With r²SCAN, we obtain for Ta4NiAl in P4/nbm a bulk elastic modulus of 203 GPa.
With r²SCAN, we obtain for Au₃Y₃Sb₄ in I-43d a bulk elastic modulus of 86 GPa.
Calculations on a (0 1 0)-oriented YLiB surface in Cmcm with r²SCAN yield a surface energy per unit area of 0.60 J m⁻².
With r²SCAN, we obtain for a dilute V impurity in NbTa₄C₄ in I4/m an enthalpy of solution of V of -0.35 eV, an enthalpy of dissolution per V atom at saturation of 0.22 eV and a misfit volume of V of -2.6 Å^3.
With r²SCAN, we obtain for the neutral V_O defect in Hf₁₅CaO₃₁ in P1 (O-rich chemical potentials) an E_f of 5.66 eV.
Calculations on Ca3Ta2O8 in I41/a with r²SCAN yield a volume of 13.1 Å³ per atom.
With r²SCAN+rVV10, we obtain for BiSb₃Te₆ in R3m a shear modulus of 20 GPa and a Young modulus of 49 GPa. Measurements on BiSb3Te6 (alloy, R-3m) find a shear modulus of 20 GPa (ultrasonic pulse-echo). Measurements on Bi0.5Sb1.5Te3 (alloy, R-3m) find a Young's modulus of 40.1 GPa (polycrystal, mechanically alloyed, spark plasma sintered, nanoindentation).
Calculations on PbDy₂N in P6₃/mmc with r²SCAN yield a volume of 21.1 Å³ per atom.
With r²SCAN, we obtain for a dilute Y impurity in Hf₆ScN₈ in Fm-3m an enthalpy of solution of Y of -1.84 eV, an enthalpy of dissolution per Y atom at saturation of 1.33 eV and a misfit volume of Y of 6.0 Å^3.
With GGA-PBEsol, we obtain for BiTi₆₃ in Fmm2 an E_f of 0.01 eV/atom.
Calculations on lanthanum bismuthide (LaBi) in Fm-3m with r²SCAN+rVV10 yield a specific surface energy of the easiest face in its most favourable termination of 0.64 J m⁻² and a Φ (lowest-energy face, lowest-energy termination) of 3.81 eV.
With an estimate of Ce³⁺'s light (PBEsol ΔSCF and a learned potential's force constants, scaled to measurement), we obtain for yttrium borate (YBO₃) in Cmcm an est. Ce(III) 5d-to-4f transition energy in emission of 3.39 eV.
Calculations on the (0001) surface of α-Si3N4 in P31c with r²SCAN+rVV10 yield an E_vac − E_CBM (semilocal DFT) of 1.75 eV and an E_vac − E_VBM (semilocal DFT) of 7.06 eV. Experiment gives Si3N4 (amorphous) an electron affinity of 2.1 eV.
With r²SCAN+rVV10, we obtain for In₄Mg₆Sr in P-6m2 a shear modulus of 21 GPa and a Young modulus of 54 GPa.
Calculations on GaMg₂AgSe₄ in I-42m with HSE yield a calculated minimum direct band gap of 2.53 eV and a calculated fundamental gap including spin–orbit effects of 2.44 eV.
With r²SCAN, we obtain for a (1 2 1)-oriented Al₆Cu₆Y surface in Immm a surface energy per unit area of 1.73 J m⁻².